First-principles data

Task: estimate the r²SCAN+D3(BJ) result for tetragonal Y2Pd3ZnSi4 (P-4m2, tetragonal) (+2% biaxial strain in the (001) plane, other dimensions held).
Answer: density of states within about 0.2 eV of the Fermi level 0.283 states/eV per atom, energy relative to the unstrained cell 11.07 meV/atom and mean in-plane stress, positive in tension 5.078 GPa

Task: estimate the PBEsol result for tetragonal CoNiAl2 (P4/mmm, tetragonal).
Answer: density of states within about 0.2 eV of the Fermi level 0.588 states/eV per atom and mean Fermi velocity 3.562 10⁵ m/s

Q: What does HSE06 give for trigonal Ti3TaTl2C2 (P3m1, trigonal) (at 6 GPa)?
A: The density of states within about 0.2 eV of the Fermi level is 0.242 states/eV per atom.

Task: estimate the LDA result for Hf2CSe (P63/mmc) (+1.6% biaxial strain in the (0001) plane).
Answer: density of states within about 0.2 eV of the Fermi level 0.181 states/eV per atom

Task: estimate the r²SCAN+rVV10 result for NiPd5C2 (C2).
Answer: density of states within about 0.2 eV of the Fermi level 0.420 states/eV per atom

Task: estimate the HSE03 result for CsCl-type UBi.
Answer: density of states within about 0.2 eV of the Fermi level 0.737 states/eV per atom, spin polarisation near the Fermi level 51.19 % and largest spin moment on one atom 2.817 μB
Measurements on UBi (Fm-3m) find an ordered moment of 3 μB (for U).

Q: What does LAK give for Nb3CoNi2Si3 (P3m1) (+1% biaxial strain in the (0001) plane, other dimensions held) (remark: doubtful: the average over energy may be far from the value at the Fermi level itself, and can even change the other way)?
A: The density of states within about 0.2 eV of the Fermi level is 0.470 states/eV per atom.

Q: What does PBEsol give for tetragonal Ti4N3 (I4/mmm, tetragonal) (at 10 GPa)?
A: The density of states within about 0.2 eV of the Fermi level is 0.514 states/eV per atom.

Task: estimate the PBEsol result for V2Pt3 (Immm) (at 3 GPa).
Answer: density of states within about 0.2 eV of the Fermi level 0.805 states/eV per atom

Q: What does r2SCAN give for tetragonal CsCuCoS2 (I-4m2, tetragonal) (+4.5% uniaxial strain along [001])?
A: The density of states within about 0.2 eV of the Fermi level is 0.678 states/eV per atom, the spin polarisation near the Fermi level is -99.62 % and the largest spin moment on one atom is 2.223 μB.

Task: estimate the LDA result for orthorhombic Sc2Cu2Al2InSn (Cmmm, orthorhombic).
Answer: density of states within about 0.2 eV of the Fermi level 0.466 states/eV per atom

Q: What does HSE06 give for ScAgNiGa (P63mc)?
A: The density of states within about 0.2 eV of the Fermi level is 0.362 states/eV per atom.